Q: What does B1WC give for GeSi3 (P3m1, #156) (under an applied pressure of 2 GPa)?
A: The calculated smallest direct gap is 1.546 eV.

Task: estimate the MS0 result for Ca2Hf3O8 (C2/m, #12).
Answer: calculated smallest direct gap 4.863 eV

Q: What does HSE give for Mg3AlGaO6 (R3m, #160)?
A: The calculated smallest direct gap is 4.853 eV and the hole mass (harmonic mean over directions) is 3.515 m_e.

Q: What does r2SCANh give for Ca2PF (Pmmn, #59) (ε_biax = +2% in the (001) plane)?
A: The calculated smallest direct gap is 2.130 eV, the energy relative to the unstrained cell is 5.745 meV/atom and the mean in-plane stress, positive in tension is 2.101 GPa.

Q: What does HSE give for SnHgSe2 (P63mc)?
A: The calculated smallest direct gap is 0.666 eV and the hole mass (harmonic mean over directions) is 0.435 m_e.

Q: What does LDA give for ScCd2BiO6 (R3)?
A: The calculated smallest direct gap is 1.097 eV.

Task: estimate the HISS result for RbAlIn2I6 (R3, #146).
Answer: calculated smallest direct gap 2.952 eV

Task: estimate the LMBJ result for Si2CN4 (Aea2, #41) (uniaxial strain ε = +1.2% along [100]).
Answer: calculated smallest direct gap 6.069 eV

Task: estimate the M06 result for CdHfN2 (R-3m).
Answer: calculated smallest direct gap 3.891 eV

Q: What does HSE give for Cd5S4Se (Cm, #8) (uniaxial strain ε = +4.5% along [010])?
A: The calculated smallest direct gap is 1.821 eV, the energy relative to the unstrained cell is 8.124 meV/atom and the uniaxial stress, positive in tension is 2.218 GPa.

Task: estimate the DD-RSH-CAM result for LuCuOS (P4/nmm, #129) (under an applied pressure of 5 GPa).
Answer: calculated smallest direct gap 3.422 eV

Task: estimate the HSEsol result for KHSe (I4mm, #107).
Answer: calculated smallest direct gap 3.281 eV

Q: What does DD-RSH-CAM give for Ba2CaSe3 (P-3m1, #164) (in the Ba2CaS3 lattice)?
A: The calculated smallest direct gap is 3.362 eV.

Task: estimate the WC result for MgZnO2 (P-6m2, #187) ((10-10)-plane biaxial strain: +3%, cell clamped out of plane).
Answer: calculated smallest direct gap 1.697 eV
In the lab, MgZnO2 (alloy, P63mc) shows a band gap of 4.5 eV (film).

Q: What does WC give for La3Au3SbAs2H3 (R3, #146)?
A: The calculated smallest direct gap is 0.504 eV.

Task: estimate the HSE result for Pb4ZnSe2Te3 (R3m) (on the lattice of Pb4CdSe2Te3).
Answer: calculated smallest direct gap 1.162 eV

Q: What does evGW0@r2SCAN give for cubic trizirconium tetranitride?
A: The calculated smallest direct gap is 1.088 eV.
Measurements on it find a band gap of 1.6 eV (cubic (c-Zr3N4)).

Task: estimate the HSE result for LaAlPAs (R3m, #160).
Answer: calculated smallest direct gap 1.957 eV and hole mass (harmonic mean over directions) 0.341 m_e

Task: estimate the LAK result for Mg5S4Te (I-4m2, #119) (ε_biax = +2.25% in the (001) plane).
Answer: calculated smallest direct gap 2.955 eV

Task: estimate the HSE result for Ga2SSe2 (Imm2, #44).
Answer: calculated smallest direct gap 2.482 eV

Task: estimate the DD-RSH-CAM+SOC result for FeC4O4 (Ibam, #72) (in the RuC4O4 lattice).
Answer: calculated smallest direct gap 5.053 eV

Q: What does GGA-PBEsol give for Mg2STe (P3m1, #156) (ε_biax = +1.5% in the (0001) plane)?
A: The calculated smallest direct gap is 1.528 eV.

Task: estimate the evGW0@r2SCAN result for zinc-blende ZnS (ε_biax = -2% in the (110) plane).
Answer: calculated smallest direct gap 3.759 eV
In the lab, unstrained ZnS (cubic, F-43m) shows a band gap of 3.68 eV (298 K).

Q: What does sX-LDA give for beta-cristobalite SiO2 (I-42d) (+1% uniaxial strain along [110])?
A: The calculated smallest direct gap is 7.347 eV.
Experiment gives unstrained SiO2 (P42/mnm) an optical gap of 8.75 eV (single crystal, 290 K, optical absorption threshold).

Task: estimate the HSE result for Cs4AuCuAs2 (C2/m, #12) (uniaxial strain ε = +0.75% along [100]).
Answer: calculated smallest direct gap 1.702 eV

Task: estimate the BEEF-vdW result for LaIn2BiTe4 (P2/m, #10) (ε_biax = +1.2% in the (001) plane) (remark: doubtful: the gap is so narrow that the bands may be crossed or inverted).
Answer: calculated smallest direct gap 0.776 eV

Task: estimate the LC-ωPBE+SOC result for K2CaPbBr6 (R3, #146).
Answer: calculated smallest direct gap 8.769 eV, shear modulus (Hill average) 7.15 GPa, Young's modulus (Hill average) 19.21 GPa, elastic constant C11 32.23 GPa, elastic constant C12 18.71 GPa and elastic constant C13 15.95 GPa

Task: estimate the HSE result for ZnSnP2 (P-4m2) (-1% biaxial strain in the (001) plane).
Answer: calculated smallest direct gap 1.466 eV
Experiment gives unstrained ZnSnP2 (I-42d) a band gap of 1.45 eV (298 K).

Q: What does M05 give for ThNBr (P4/nmm) (-1.5% biaxial strain in the (001) plane)?
A: The calculated smallest direct gap is 5.104 eV.

Q: What does BLYP+D3(BJ) give for Ga2SeS (R3m) (+1% biaxial strain in the (0001) plane)?
A: The calculated smallest direct gap is 1.088 eV.

Q: What does HSE give for AlB4N5 (Imm2) (at 3 GPa)?
A: The calculated smallest direct gap is 4.729 eV.

Task: estimate the HSE result for Ba3Al2MoO9 (P-3m1, #164).
Answer: calculated smallest direct gap 3.330 eV